Simulation summary

When rhombohedral Bi$_2$Te$_3$ is calculated with r²SCAN0, the bulk modulus B$_0$ is 21 GPa. As measured, Bi2Te3 (R-3m) has a bulk modulus of 32.5 GPa (alpha, rhombohedral tetradymite).